Simulation summary

We ran PBE on LiPt4Au2Cd (Pmmm) and found that its lowest zone-center optical phonon frequency (negative if imaginary) is 50.61 1/cm.
We ran MACE-MPA-0 (machine-learned potential) on Mn2CoCuSb2 (P-4m2) and found that its lowest zone-center optical phonon frequency (negative if imaginary) is 93.91 1/cm.
When MnP-type nickel monosilicide (#62) (+2.4% uniaxial strain along [001], other dimensions held) is calculated with GFN1-xTB (tight binding) (remark: doubtful: it relaxed to a cell whose proportions differ from the given one's by over 8%), the lowest zone-center optical phonon frequency (negative if imaginary) is 65.65 1/cm.
When GaAlS₃ (#74) is calculated with PET-OMat-S (machine-learned potential), the lowest zone-center optical phonon frequency (negative if imaginary) is -128.7 1/cm.
When BeCdSi₂P₄ (#82) (at 12 GPa) is calculated with PBE, the lowest zone-center optical phonon frequency (negative if imaginary) is 85.43 1/cm.
We ran MACE-MPA-0 (machine-learned potential) on TiSiC₂ (#156) (+1.6% biaxial strain in the (11-20) plane) and found that its lowest zone-center optical phonon frequency (negative if imaginary) is 187.4 1/cm.
When Ga₆As (#166) is calculated with PBE, the lowest zone-center optical phonon frequency (negative if imaginary) is 42.76 1/cm.
When K₅AgSe₃ (#189) is calculated with PBEsol, the lowest zone-center optical phonon frequency (negative if imaginary) is 24.86 1/cm.
When L12 Ni₃Pt (#221) is calculated with EAM (force field), the lowest zone-center optical phonon frequency (negative if imaginary) is 153.7 1/cm.
When Ga8Te3Se3S2 (P3m1) is calculated with MACE-MPA-0+D3(BJ) (machine-learned potential), the lowest zone-center optical phonon frequency (negative if imaginary) is 14.90 1/cm.
When α-cristobalite SiO2 (P41212) is calculated with LDA, the lowest zone-center optical phonon frequency (negative if imaginary) is 45.45 1/cm, the relative permittivity ε_r (electronic contribution, averaged over directions) is 2.314, the direction-averaged n(0) is 1.521 and the optical anisotropy Δn (n_e − n_o) is -0.005. Experiment gives SiO2 (P41212) an electronic permittivity of 2.211 (in the basal plane), a refractive index of 1.484 (low-cristobalite, at 589 nm, 298 K, synthetic, mean index, white light, immersion) and a size of the birefringence of 0.003 (α-cristobalite, at 589 nm, approximate value).
When NiCu₄ (#166) is calculated with EAM (force field), the lowest zone-center optical phonon frequency (negative if imaginary) is 66.91 1/cm.
We ran PBEsol on cubic BaTiO3 (Pm-3m) and found that its lowest zone-center optical phonon frequency (negative if imaginary) is -191.8 1/cm.
We ran Stillinger-Weber (force field) on ordered HgS₀.₅Se₀.₅ (#8) and found that its lowest zone-center optical phonon frequency (negative if imaginary) is 46.15 1/cm.
We ran PBE on SrCaTi₂O₆ (#107) and found that its lowest zone-center optical phonon frequency (negative if imaginary) is -118.5 1/cm, its relative permittivity ε_r (electronic contribution, averaged over directions) is 5.565, its direction-averaged n(0) is 2.359 and its optical anisotropy Δn (n_e − n_o) is -0.152.
When InGa₃N₃Sb (#25) is calculated with PET-OMat-S (machine-learned potential), the lowest zone-center optical phonon frequency (negative if imaginary) is 59.01 1/cm.
We ran rev-vdW-DF2 on HfTaGe2 (P4/mmm) and found that its lowest zone-center optical phonon frequency (negative if imaginary) is 35.93 1/cm.
We ran PBE on NaLiClBr (#160) (at 1.5 GPa) and found that its lowest zone-center optical phonon frequency (negative if imaginary) is 91.93 1/cm, its relative permittivity ε_r (electronic contribution, averaged over directions) is 2.967, its direction-averaged n(0) is 1.722 and its optical anisotropy Δn (n_e − n_o) is -0.012.
We ran MACE-MPA-0 (machine-learned potential) on hcp magnesium (+2.25% uniaxial strain along [11-20]) and found that its lowest zone-center optical phonon frequency (negative if imaginary) is 117.0 1/cm.
We ran PET-OMat-S (machine-learned potential) on BiCuCoSn (P3m1) and found that its lowest zone-center optical phonon frequency (negative if imaginary) is 106.0 1/cm.
We ran CHGNet 0.3.0 (machine-learned potential) on MoSnO4 (Pmn21) and found that its lowest zone-center optical phonon frequency (negative if imaginary) is -226.4 1/cm.
We ran PET-OMAD-S (machine-learned potential) on BYNO (#225) and found that its lowest zone-center optical phonon frequency (negative if imaginary) is -90.63 1/cm.
We ran PBEsol on Y₂TaNbO₈ (#5) (-0.75% uniaxial strain along [001]) and found that its lowest zone-center optical phonon frequency (negative if imaginary) is 125.7 1/cm.
When Ba₃RuTi₂O₉ (#123) is calculated with SevenNet-0 (machine-learned potential), the lowest zone-center optical phonon frequency (negative if imaginary) is -209.5 1/cm.
When NiAs-type PtSb (P63/mmc) (-1% biaxial strain in the (11-20) plane) is calculated with PBE, the lowest zone-center optical phonon frequency (negative if imaginary) is 45.50 1/cm.
We ran SevenNet-0 (machine-learned potential) on BaPbGe₂O₆ (#123) and found that its lowest zone-center optical phonon frequency (negative if imaginary) is -49.32 1/cm.
When LaIrSi₃ (#107) (-1% biaxial strain in the (001) plane) is calculated with PBEsol, the lowest zone-center optical phonon frequency (negative if imaginary) is 117.9 1/cm.
We ran SevenNet-0 (machine-learned potential) on TiNbCr₂C₂ (#99) and found that its lowest zone-center optical phonon frequency (negative if imaginary) is 123.8 1/cm.
When MgCo4O5 (I-4m2) is calculated with PET-OMat-S (machine-learned potential), the lowest zone-center optical phonon frequency (negative if imaginary) is 92.06 1/cm.
When Li₃LaBi₂ (#164) (+1% biaxial strain in the (0001) plane) is calculated with PBEsol, the lowest zone-center optical phonon frequency (negative if imaginary) is 63.41 1/cm.
When ScGa₃C (#221) is calculated with PET-OMat-S (machine-learned potential), the lowest zone-center optical phonon frequency (negative if imaginary) is -228.2 1/cm.
We ran PBE on L10 NiFe (P4/mmm) (-1% biaxial strain in the (001) plane) and found that its lowest zone-center optical phonon frequency (negative if imaginary) is 202.8 1/cm.